[PBE] sphene (TiCaSiO5) in C2/c: shear modulus (isotropic average) = 71.1 GPa, E_iso = 178 GPa, Poisson's ratio of a randomly oriented polycrystal = 0.254, elastic constant C11 = 173 GPa, elastic constant C12 = 73.4 GPa, elastic constant C13 = 58.6 GPa
[B3LYP] VGdO4 in I4_1/amd: shear modulus (isotropic average) = 48.8 GPa, E_iso = 130 GPa, Poisson's ratio of a randomly oriented polycrystal = 0.328, elastic constant C11 = 223 GPa, elastic constant C12 = 40.2 GPa, elastic constant C13 = 81.9 GPa
[LDA] chalcopyrite GaCuS2: shear modulus (isotropic average) = 41.3 GPa, E_iso = 108 GPa, Poisson's ratio of a randomly oriented polycrystal = 0.313, elastic constant C11 = 130 GPa, elastic constant C12 = 78.9 GPa, elastic constant C13 = 79.6 GPa
[revPBE+D3] chalcopyrite SnZnAs2 in I-42d: shear modulus (isotropic average) = 31.5 GPa, E_iso = 80.9 GPa, Poisson's ratio of a randomly oriented polycrystal = 0.283, elastic constant C11 = 88.0 GPa, elastic constant C12 = 49.2 GPa, elastic constant C13 = 48.5 GPa; vs experimental value: Young's modulus = 97.7 GPa
[revPBE] strontianite (SrCO3) in Pnma: shear modulus (isotropic average) = 25.9 GPa, E_iso = 66.3 GPa, Poisson's ratio of a randomly oriented polycrystal = 0.279, elastic constant C11 = 65.6 GPa, elastic constant C12 = 23.9 GPa, elastic constant C13 = 31.7 GPa; vs experimental value: shear modulus = 32 GPa (strontianite (aragonite type), single crystal, 298 K, aggregate from single-crystal stiffnesses, Brillouin spectroscopy)
[rev-vdW-DF2] AlB2-type ScB2: shear modulus (isotropic average) = 198 GPa, E_iso = 444 GPa, Poisson's ratio of a randomly oriented polycrystal = 0.121, elastic constant C11 = 501 GPa, elastic constant C12 = 50.3 GPa, elastic constant C13 = 71.5 GPa; vs experimental value: Young's modulus = 480 GPa (experiment quoted from Levchenko et al.)
[vdW-DF3-opt2] skutterudite CoAs3 in Im-3: shear modulus (isotropic average) = 86.7 GPa, E_iso = 209 GPa, Poisson's ratio of a randomly oriented polycrystal = 0.205, elastic constant C11 = 252 GPa, elastic constant C12 = 51.2 GPa, elastic constant C13 = 51.2 GPa
[r2SCAN+rVV10] monazite NdPO4: shear modulus (isotropic average) = 64.8 GPa, E_iso = 167 GPa, Poisson's ratio of a randomly oriented polycrystal = 0.289, elastic constant C11 = 284 GPa, elastic constant C12 = 74.3 GPa, elastic constant C13 = 76.8 GPa; vs experimental value: shear modulus = 61 GPa (polycrystal), Young's modulus = 164 GPa (polycrystal)
[revPBE] corundum-type Ti2O3: shear modulus (isotropic average) = 85.0 GPa, E_iso = 223 GPa, Poisson's ratio of a randomly oriented polycrystal = 0.314, elastic constant C11 = 315 GPa, elastic constant C12 = 143 GPa, elastic constant C13 = 148 GPa; vs experimental value: shear modulus = 94.5 GPa, Poisson's ratio = 0.302 (α-Al2O3 type, 296 K, Hill average of single-crystal constants, ultrasonic pulse)
[AM05] matlockite-type SrClF in P4/nmm: shear modulus (isotropic average) = 24.2 GPa, E_iso = 62.2 GPa, Poisson's ratio of a randomly oriented polycrystal = 0.287, elastic constant C11 = 85.5 GPa, elastic constant C12 = 25.4 GPa, elastic constant C13 = 37.7 GPa; vs experimental value: C11 = 93.8 GPa (ultrasonic and Brillouin scattering), C12 = 29.6 GPa (ultrasonic and Brillouin scattering)
[AM05] KTP-type RbTiO5P: shear modulus (isotropic average) = 50.5 GPa, E_iso = 125 GPa, Poisson's ratio of a randomly oriented polycrystal = 0.241, elastic constant C11 = 150 GPa, elastic constant C12 = 40.0 GPa, elastic constant C13 = 45.3 GPa
[PBE+D3] cubic CdF2: shear modulus (isotropic average) = 28.8 GPa, E_iso = 78.7 GPa, Poisson's ratio of a randomly oriented polycrystal = 0.368, elastic constant C11 = 170 GPa, elastic constant C12 = 63.5 GPa, elastic constant C13 = 63.5 GPa; vs experimental value: shear modulus = 33 GPa, Poisson's ratio = 0.358 (fluorite, 295 K, Hill average of single-crystal constants, ultrasonic pulse), C11 = 184 GPa (fluorite, single crystal, 295 K), C12 = 66.7 GPa